Computed values

DFT-LDA predicts that ScZrTaO6 (P4_2nm) has a calculated direct gap Eg,dir of 3.236 eV. DFT (r2SCAN) gives KLiNb2S6 (R3) (+1% biaxial strain in the (10-10) plane) a calculated direct gap Eg,dir of 1.593 eV. PBEsol+SOC predicts that NbCr3C4 (Pm-3m) (-1% biaxial strain in the (001) plane) has a density of states within about 0.2 eV of the Fermi energy of 0.949 states/eV per atom, a maximum local spin moment of 0.917 μB and a magnitude of the largest atomic orbital magnetic moment of 0.012 μB. r2SCAN+D3(BJ) gives CaMn2O8 (P-3m1) a calculated density of 2.945 g/cm3, a mean distance to the closest neighbouring atom of 1.655 Å, a lattice parameter a of 6.021 Å, a lattice parameter c of 4.993 Å and a mean distance between the calcium site and the 6 closest atoms of 2.327 Å. TM predicts that Fe2B (I4/mcm) (-1.2% biaxial strain in the (001) plane) has a total magnetic moment per atom of 1.22 μ_B/atom. In experiments on unstrained Fe2B (I4/mcm), the saturation moment per atom is 1.27 μB (extrapolated to 0 K). hybrid DFT (HSE06) predicts that LuCu6N8 (Fm-3m) has a density of states within about 0.4 eV of the Fermi energy of 0.163 states/eV per atom, a spin polarization ratio near the Fermi energy of -81.05 % and a maximum local spin moment of 0.464 μB. DFT (r2SCAN) gives Ta3Pt5 (Cmmm) a cell volume per atom of 16.0 Å³/atom. RPA@r2SCAN gives PtTi (P4/mmm) (remark: doubtful: it includes the strain energy of another functional's geometry) an energy per atom referenced to the P213 structure of -101.9 meV atom⁻¹. hybrid DFT (HSE06) predicts that BaLuTe2H (P4/mmm) (remark: doubtful: the differences between the cells may be largely numerical noise or rounding) has an elastic constant C11 of 112.7 GPa, an elastic constant C12 of 29.66 GPa and an elastic constant C13 of 12.99 GPa. DFT (PBEsol) predicts that MnCoC2 (Amm2) (at 6 GPa) has a cell volume per atom of 8.7 Å³/atom. DFT (PBEsol) gives TiSn2TaO6 (Fm-3m) a wavenumber of the lowest-lying optical phonon at the Brillouin zone centre (negative if imaginary) of -116.1 cm^-1, a R at 589 nm of 16.42 %, a refractive index at 589 nm of 2.350, an extinction coefficient k at 589 nm of 0.158, a refractive index at 193 nm of 1.642 and an extinction coefficient k at 193 nm of 1.948. r2SCAN-L gives Sr3NiNb2O9 (P-3m1) (remark: doubtful: it includes the strain energy of another functional's geometry) an E_form of -2.88 eV/atom. DFT (PBEsol) gives PdPtIn3 (P2/m) a cell volume per atom of 19.7 Å³/atom. MACE-MPA-0 (machine-learned potential) predicts that Cu3AlS4 (I-42m) has an elastic constant C44 of 37.39 GPa, a polycrystalline Poisson's ratio ν (Hill average) of 0.352, a vL (polycrystal) of 5.293 km s⁻¹, a shear sound speed (polycrystalline) of 2.529 km s⁻¹ and a Debye temperature derived from elastic moduli of 320.7 K. hybrid DFT (HSE06) predicts that RbK2Cu3P2 (R-3m) (+2.25% uniaxial strain along [11-20]) has a cell volume per atom of 24.7 Å³/atom. PET-MAD-S 1.6 (machine-learned potential) gives Sn6CuTe2 (P-62m) (remark: without LO-TO splitting) an ω_max(Γ) of 165 cm^-1. DFT (r2SCAN) predicts that SbIn3S4Te2 (Cm) (+1.6% uniaxial strain along [001], other dimensions held) has a calculated bandgap of 1.80 eV. DFT-LDA predicts that Hf6C (P-31m) has a calculated bandgap of 0.00 eV. DFT (PBEsol) predicts that Fe2Si (P-3m1) (spins ferromagnetic) has a density of states within about 0.4 eV of the Fermi energy of 0.685 states/eV per atom, a spin polarization ratio near the Fermi energy of 21.28 % and a maximum local spin moment of 2.520 μB. AM05 gives W5As4 (I4/m) (on the lattice of W5P4) a calculated bandgap of 0.00 eV. DFT (PBEsol) gives K5CuAs2 (R-3m) an elastic constant C33 of 50.87 GPa, an elastic constant C44 of 3.26 GPa and a polycrystalline Poisson's ratio ν (Hill average) of 0.325. hybrid DFT (HSE06) gives Sc4Sb2PTe (P4/mmm) a wavenumber of the lowest-lying optical phonon at the Brillouin zone centre (negative if imaginary) of 51.84 cm^-1. hybrid DFT (HSE06) gives Zr4N3 (Cmmm) a density of states within about 0.2 eV of the Fermi energy of 0.307 states/eV per atom. PET-OMAD-S+D3(BJ) (machine-learned potential) predicts that C10H16O5 (P1) (at 1 GPa) (remark: without LO-TO splitting) has an ω_max(Γ) of 3241 cm^-1. DD-r2SCANH predicts that C4H8N10O8 (P-1) (+3% biaxial strain in the (001) plane, other dimensions held) has a calculated bandgap of 5.53 eV. GW (G0W0@r2SCAN) predicts that Mg4CdHgSe6 (P1) has a calculated direct gap Eg,dir of 2.883 eV. PET-OMat-S+D3(BJ) (machine-learned potential) predicts that MgGa2SSe3 (P1) has a K0 of 39 GPa. hybrid DFT (HSE06) gives Ag (Im-3m) (+3.6% uniaxial strain along [001], other dimensions held) a density of states within about 0.2 eV of the Fermi energy of 0.244 states/eV per atom and a mean carrier speed at the Fermi energy of 16.20 10⁵ m/s. DFT (PBEsol) gives TiCo8 (I4/mmm) (-2.4% uniaxial strain along [001]) a calculated bandgap of 0.00 eV. hybrid DFT (HSE06) gives In4Ga3AlAs8 (P-4m2) (-1.5% uniaxial strain along [110]) a calculated direct gap Eg,dir of 0.846 eV, a strain energy of 1.325 meV atom⁻¹ and a uniaxial stress (tension positive) of -1.043 GPa. r2SCAN+D3(BJ) gives demicheleite-(Br) (BiSBr) (+1.2% biaxial strain in the (010) plane) a lattice parameter a of 8.334 Å, a b-axis length of 4.037 Å, a lattice parameter c of 9.974 Å, a calculated density of 6.352 g/cm3, a mean distance to the closest neighbouring atom of 2.747 Å and a distance from bismuth to the closest atom in its first coordination shell of 2.606 Å. In the lab, BiSBr (Pnma) shows a = 8.02, b = 4.01, c = 9.7 Å (diffraction, on the paper's own axes). In the lab, unstrained BiSBr (Pnma) shows a density of 6.83 g/cm³ (298 K, X-ray). vdW-DF2 gives Pb2AlNbO6 (Fm-3m) (remark: without LO-TO splitting) an ω_max(Γ) of 741 cm^-1.